formula, symmetry, case, method, remark, result, expt.
tetragonal LaC2, -, -, WC, -, volume 16 Å³ per atom, volume = 16.95 Å³/atom (diffraction)
InN, P-6m2, -, GFN1-xTB (tight binding), -, volume 15 Å³ per atom, InN (P63mc): volume = 15.39 Å³/atom (diffraction)
SiO2, P2_12_12_1, biaxially strained by +1.5% in the (100) plane, optB88-vdW, -, calculated direct band gap 5.299 eV, "unstrained SiO2 (P42/mnm): optical gap = 8.75 eV (single crystal, 290 K, optical absorption threshold)"
HgCdSe2, P3m1, -, PBEsol, -, C44 11.99 GPa; Poisson's ratio (Hill) 0.374; polycrystalline longitudinal sound velocity 3.200 km s⁻¹; transverse acoustic velocity vT in polycrystalline form 1.434 km s⁻¹; θD^el 157.7 K, -
In2Cs2Br3F3, R3m, -, LDA, -, harmonic mean of the directional hole effective masses 1.243 m0, -
InAl3O6, R3, -, r2SCAN, doubtful: it includes the strain energy of another functional's geometry, heat of formation -2.9 eV per atom, -
Co6MoTi, P-6m2, biaxially strained by +2.4% in the (0001) plane, MACE-MPA-0 (machine-learned potential), -, volume 12 Å³ per atom, -
Co5Fe3Y2B2, P6/mmm, -, PBE, -, total magnetic moment per atom 0.9 Bohr magnetons per atom, -
chalcopyrite MgSiN2, I-42d, -, PW91, -, polycrystalline shear modulus in the Voigt-Reuss-Hill approximation 94.17 GPa; VRH Young's modulus 238.0 GPa; C11 299.5 GPa; C12 89.29 GPa; C13 143.7 GPa, "MgSiN2 (Pna21): shear modulus = 113 GPa (powder), Young's modulus = 281 GPa (ceramic)"
NiIrGeSi, P2_1/m, -, PBEsol, doubtful: it includes the strain energy of another functional's geometry, heat of formation -0.5 eV per atom, -
Ti3C2 MXene, P63/mmc, at 6 GPa, PET-OMat-S (machine-learned potential), -, volume 12 Å³ per atom, -
Zn2MnS3, I-4m2, -, PBE, -, total magnetic moment per atom 0.0 Bohr magnetons per atom, -